DFT results

Compound	Symmetry	Functional	Calculated bandgap energy [eV]	experiment
hexagonal ordered W₀.₅Mo₀.₅S₂	#187	HSE06 hybrid DFT	1.36	W0.5Mo0.5S2 (alloy, P63/mmc): band gap = 1.4 eV (photoluminescence at ambient conditions)
chalcopyrite CaGeN₂	-	r2SCAN meta-GGA	3.35	-
hexagonal Nb₅As₄Se	#187	DFT (PBEsol)	0.00	-
orthorhombic InGa₂N₃	#44	HSE06 hybrid DFT	1.86	-
monoclinic V₂BrClF₄	#10	r2SCAN+U+rVV10	1.60	-
monoclinic Mg₆SeS₅	#12	HSE06 hybrid DFT	3.54	-
MgGe4Te2	R-3m	HSE06+D3	0.00	-
monoclinic Mo₂SiSe₂S₄	#12	optB86b-vdW	0.27	-
monoclinic Cs₂BiVO₆	#11	r2SCAN meta-GGA	2.07	-
orthorhombic BaMgTe₂O₇	#40	HSE06 hybrid DFT	3.87	-
rhombohedral NiZr(BO₃)₂	#148	r2SCAN+U	3.99	-
rhombohedral Bi₃PTe₂Br₂	#160	HSE06 hybrid DFT	1.02	-
orthorhombic IrPS	#29	HSE06 hybrid DFT	2.56	-
monoclinic cerium orthotantalate	#14	HSE06 hybrid DFT	3.68	-
RbSc5Te8	C2/m	HSE06 hybrid DFT	1.04	-
trigonal GeSi₂O₆	#145	DD-r2SCANH with spin-orbit coupling	9.16	-